At the r2SCAN level, Sc4HfN5 in Immm shows a density of electronic states g(E) within roughly 0.4 eV on either side of the Fermi level of 0.139 states/eV per atom.
According to BEEF-vdW, carbon replacing oxygen (C_O) in Sc6Al2O in Fm-3m (substitution level 1/4) has a density of electronic states g(E) within roughly 0.4 eV on either side of the Fermi level of 0.959 states/eV per atom.
According to LDA, Co2FeAl in Fm-3m has a density of electronic states g(E) within roughly 0.4 eV on either side of the Fermi level of 0.673 states/eV per atom, a spin polarisation near the Fermi level of -33.15 % and a maximum local spin moment of 2.624 Bohr magnetons. In the lab, CoFe0.5Al0.5 (Pm-3m) shows an ordered moment of 2.68 μB (film, 10 nm, for Fe, 300 K, XMCD sum rules).
At the HISS level, 6R-TaS2 shows a density of electronic states g(E) within roughly 0.4 eV on either side of the Fermi level of 0.430 states/eV per atom.
According to v2-sregTM, oxygen replacing nitrogen (O_N) (site 3 of 5) in Nb5V3C3N5 in P3m1 (O doping level: 5%) has a density of electronic states g(E) within roughly 0.4 eV on either side of the Fermi level of 0.493 states/eV per atom.
According to PBEsol, EuFe5 in P6/mmm has a density of electronic states g(E) within roughly 0.4 eV on either side of the Fermi level of 2.351 states/eV per atom, a spin polarisation near the Fermi level of 47.55 % and a maximum local spin moment of 6.212 Bohr magnetons.
At the r2SCAN level, a neutral zirconium vacancy defect (v_Zr) in ZrRuPdGa in I-4m2 (periodic cell with 32 atoms) shows a density of electronic states g(E) within roughly 0.4 eV on either side of the Fermi level of 0.400 states/eV per atom.
At the r²SCAN+rVV10 level, a neutral Cu vacancy in FeB-type YCu in Pnma (32-atom cell) shows a density of electronic states g(E) within roughly 0.4 eV on either side of the Fermi level of 0.722 states/eV per atom.
At the PBEsol level, a neutral tantalum vacancy defect (v_Ta) in TaNi9Si2 in P4/mmm (periodic cell with 48 atoms) shows a density of electronic states g(E) within roughly 0.4 eV on either side of the Fermi level of 0.690 states/eV per atom.
According to MVS, Si substituting for In (8-fold site) in Ca3Zn8In3 in C2/m (1 in 6) has a density of electronic states g(E) within roughly 0.4 eV on either side of the Fermi level of 0.354 states/eV per atom.
At the r2SCAN level, ZrSnSe4 in Pmn21 shows a density of electronic states g(E) within roughly 0.4 eV on either side of the Fermi level of 0.227 states/eV per atom.
According to r2SCAN, cadmium replacing palladium (Cd_Pd) in La2PdAgSb4 in P-4m2 (substitution level 1/4) has a density of electronic states g(E) within roughly 0.4 eV on either side of the Fermi level of 0.407 states/eV per atom.
According to r²SCAN+SOC, Y5Ru4Ga in P4/mmm has a density of electronic states g(E) within roughly 0.4 eV on either side of the Fermi level of 0.633 states/eV per atom.
According to PBEsol, neutral oxygen at an interstitial site (O_i) in VGe2 in I4/mmm (periodic cell with 27 atoms) has a density of electronic states g(E) within roughly 0.4 eV on either side of the Fermi level of 0.475 states/eV per atom.
At the HSE06 level, Hf2TaIr5 in Pbam shows a density of electronic states g(E) within roughly 0.4 eV on either side of the Fermi level of 0.321 states/eV per atom.
According to PBEsol, a neutral gallium vacancy defect (v_Ga) in YAu2GaAl in P4/nmm (periodic cell with 30 atoms) has a density of electronic states g(E) within roughly 0.4 eV on either side of the Fermi level of 0.471 states/eV per atom.